We ran N12 on CsPbBr3 (space group Cmcm) (+2% uniaxial strain along [100]) and found that its volume is 39.8 Å³ per atom. Measurements on unstrained CsPbBr3 (Pnma) find a volume of 39.83 Å³/atom (diffraction). When RbTaP2O8 (space group C2/m) (+0.5% uniaxial strain along [001]) is calculated with HSE06 (remark: doubtful), the hole mass (harmonic mean over directions) is 3.552 m_e. When Sr2LiZn2Sb3 (space group P63/mmc) (at 0.5 GPa) is calculated with r²SCAN, the lattice constant a is 4.603 Å, the lattice constant c is 23.80 Å, the density is 5.156 g/cm³, the mean distance to the nearest neighbour is 2.874 Å and the mean distance from the Li site to its 3 nearest neighbours is 2.658 Å. When Pt5Ag3 (space group Amm2) (+1% biaxial strain in the (001) plane) is calculated with EAM (force field), the volume is 15.3 Å³ per atom. We ran LDA on Y<sub>6</sub>PbGe<sub>3</sub>Si<sub>4</sub> (space group P1, No. 1) and found that its density of states within about 0.4 eV of the Fermi level is 0.452 states/eV per atom. We ran HSE06 on FeBiTe (space group P2<sub>1</sub>/c, No. 14) and found that its calculated smallest direct gap is 0.937 eV. We ran vdW-DF-C09 on Rh<sub>4</sub>CuZnGa<sub>2</sub> (space group P4/mmm, No. 123) (P4/mmm order with 67% unlike pairs) (remark: doubtful: it includes the strain energy of another functional's geometry) and found that its energy relative to the P4/mmm order with 100% unlike pairs is 18.64 meV/atom. When Tl<sub>2</sub>O (space group R-3m, No. 166) is calculated with r2SCAN+D3(BJ), the volume is 22.9 Å³ per atom. Experiment gives Tl2O (R-3m) a volume of 22.51 Å³/atom (diffraction).